DFT results

Mg4ZnSe5 (R3m, No. 160), pressurized to 6 GPa | PBEsol | calculated smallest direct gap 2.218 eV
Y2Si3N6 (C2/m) | vdW-DF-C09 | volume 12.5 Å³/atom
MnRh2Al3 (P4/mmm, No. 123), using the MnCo2Al3 cell parameters | PBEsol | magnetic moment 0.24 μB/atom
In2Ga3As2Sb3 (R3m, No. 160), +1% equibiaxial strain in (10-10) | GAM | energy relative to the unstrained cell 1.278 meV/atom | mean in-plane stress, positive in tension 0.782 GPa
SnHgS2 (R3m, No. 160) | optB88-vdW | formation energy -0.43 eV/atom
GdTaO4 (gadolinium tantalate) (P2/c, No. 13) | HSE06 | largest spin moment on one atom 6.940 μB
ScPdCu (I4mm, No. 107) | PBEsol | lowest optical phonon at the zone centre (negative if imaginary) 142.4 cm⁻¹
In5NP2As2 (R3m, No. 160), pressurized to 4 GPa | PBEsol | lowest optical phonon at the zone centre (negative if imaginary) 26.12 cm⁻¹
AsSeF (P21/m) | rVV10 | hole mass (harmonic mean over directions) 0.428 m_e | shear modulus (Hill average) 11.51 GPa | Young's modulus (Hill average) 29.47 GPa | Poisson's ratio (Hill average) 0.280
Ba3SrNb2O9 (P-3m1), -1.5% biaxial strain in the (10-10) plane | r2SCAN+D3(BJ)+SOC | calculated band gap 3.42 eV
BaNi2Ga2 (C2/m, No. 12) | MACE-MPA-0 (machine-learned potential) | volume 21.5 Å³/atom
Zr2TiHfN4 (P3m1, No. 156) | r2SCAN | resistivity at 300 K 23.8 μΩ cm
Ru5PtAl6 (C2/m, No. 12) | optB88-vdW (remark: doubtful: it includes the strain energy of another functional's geometry) | formation energy -0.75 eV/atom
Cu2Te2Se (R-3m, No. 166) | PET-MAD-S 1.6 (machine-learned potential) | formation energy 0.00 eV/atom
HfSnSe3S (Cm) | rVV10 (remark: doubtful) | electron effective mass 0.53 m_e
Zr6InGa (Pm-3, No. 200) | SevenNet-l3i5 (machine-learned potential) | bulk modulus 87 GPa
GaAsTe2 (R-3m, No. 166) | PBEsol (remark: without LO-TO splitting) | highest zone-center phonon 156 cm-1
MoWPt8 (P4/m, No. 83) | LAK | formation energy -0.26 eV/atom
SnSiC (P-3m1, No. 164) | r2SCAN | lowest optical phonon at the zone centre (negative if imaginary) 76.71 cm⁻¹
BiTeCl (P63mc) | rev-vdW-DF2 | formation energy -0.65 eV/atom [observed: formation enthalpy = -165.2 kJ/mol (298 K, from decomposition vapour pressure data)]
Ba3Zn3SbAs2H3 (R3, No. 146) | PBEsol (remark: doubtful) | static dielectric constant 17.6
GeS2 (I-42d), +1.5% biaxial strain in the (001) plane | PBEsol | volume 23.7 Å³/atom [observed: unstrained GeS2 (I-42d): volume = 22.88 Å³/atom (diffraction)]
Cs4RbCuO2Te (P4/mmm, No. 123) | LDA | electron effective mass 0.42 m_e
Pd2InAl (P4/mmm, No. 123) | MACE-MPA-0 (machine-learned potential) | volume 16.2 Å³/atom
TiCu3 (Pm-3m, No. 221), using the TiPd3 cell parameters | HSE06 (remark: doubtful) | lowest optical phonon at the zone centre (negative if imaginary) 86.13 cm⁻¹
Li2SrSiS4 (I-42m) | PET-MAD-S 1.6 (machine-learned potential) | bulk modulus 47 GPa
LaAuAl (C2/m, No. 12) | r2SCAN | density of states within about 0.2 eV of the Fermi level 0.565 states/eV per atom | Drude plasma energy (mean over directions) 3.133 eV | resistivity times mean free path, ρλ (mean over directions) 23.70 10⁻¹⁶ Ω m²
Mo4C3Si (Pmm2, No. 25) | PBEsol+DMFT | largest lasting moment of a d shell in the paramagnet 0.012 μB | largest instantaneous moment of a d shell 1.720 μB | mass enhancement of the quasiparticles 1.072
Ag2Cu2Al5In3 (Fmm2, No. 42) | PET-OMat-S (machine-learned potential) | formation energy -0.01 eV/atom
In2Al2N3P (Cm, No. 8) | PET-OMat-S+D3(BJ) (machine-learned potential) (remark: without LO-TO splitting) | highest zone-center phonon 680 cm-1
Ni4SiGe (Imma, No. 74) | HSE06 | formation energy -0.41 eV/atom
Mg2Sc2S2Se3 (P-3m1, No. 164) | r2SCAN+D3(BJ)-ATM | calculated smallest direct gap 2.154 eV